DFT results

| Crystal | Symmetry | Case | expt. | Method | Remark | Result |
|---|---|---|---|---|---|---|
| WP2 | Cmc21 | (010) surface, 22.4 Å film | - | PBEsol | doubtful: it includes the strain energy of another functional's geometry | surface formation energy 1.73 J/m² |
| ordered Ge$_{0.75}$Si$_{0.25}$ | P6$_{3}$mc | - | - | SevenNet-l3i5 (machine-learned potential) | - | atomic volume 22.8 Å3/atom |
| Ge1 Si2 | C2/m | (001) slab, hydrogen-terminated film, 22.5 Å thick | - | HSE06@PBE | - | EA 3.52 eV |
| TiRuO4 | I41md | - | - | MACE-MPA-0 (machine-learned potential) | - | G$_{VRH}$ 75.29 GPa; E$_{Hill}$ 202.6 GPa; single-crystal elastic constant C11 389.8 GPa; single-crystal elastic constant C12 86.03 GPa; single-crystal elastic constant C13 173.7 GPa; single-crystal elastic constant C33 322.7 GPa |
| ordered BiSbSeS$_{0.5}$Te$_{1.5}$ | - | 2D form | - | HSE06 | - | computed energy band gap 1.02 eV |
| ordered W$_{0.5}$Mo$_{0.5}$O$_{3}$ | Pmc2$_{1}$ | 2D form, layer count 2 | - | LDA | doubtful | ionization energy 9.11 eV |
| Ba2 O3 Pd1 | Immm | - | volume 17.39 Å³/atom (diffraction) | PET-OMat-S (machine-learned potential) | - | atomic volume 18.1 Å3/atom |
| Al2 Mg1 O4 | R3m | silicon substitutional on aluminum (4-fold site), 1 out of 8 | - | r2SCAN | - | total spin magnetic moment of the cell 1 μ_B; highest spin magnetic moment among all atomic sites 0.313 μ_B |
| Ag2NiSn | P4/nmm | (100) surface, 6.3 Å film | - | PBE | - | workfunction 4.49 eV |
| ordered Hf$_{0.5}$Ti$_{0.5}$Si | P2$_{1}$/m | - | - | PBE | - | cell length a 5.143 Å; lattice parameter b 3.715 Å; c 6.750 Å; calculated density 7.276 g cm⁻³; nearest-neighbor distance averaged over all atoms 2.538 Å; conventional unit-cell parameter β 90.94 degrees |
| Ga3AlAs2Bi2 | Pm | - | - | PBE | - | cell length a 7.450 Å; lattice parameter b 4.298 Å; c 7.510 Å; conventional unit-cell parameter β 109.3 degrees |
| beta-MnO$_{2}$ | - | (001) slab, 4.3 Å thick film | MnO2 (β, P42/mnm): work function 5.38 eV (pyrolytic, high vacuum after heat treatment) | PBE | not the ground state | workfunction 5.40 eV |
| In1 N6 Sc2 Y3 | - | thin (010)-oriented layer, ~7 Å thick ({110} of the parent tetragonal lattice), outermost Y replaced by Al | - | AM05 | - | EA 4.40 eV |
| AlCl3 | C2/m | - | - | r2SCAN+D3(BJ) | - | CBM effective mass 0.99 m₀ |
| YRu2Si2 | I4/mmm | Hf substituting for Y, 1 in 5 | - | r2SCAN | - | substitution energy E$_{sub}$ 1.08 eV |
| BaMn2P2 | I4/mmm | (101) surface, 7.2 Å film | - | PBE | - | computed energy band gap 0.00 eV |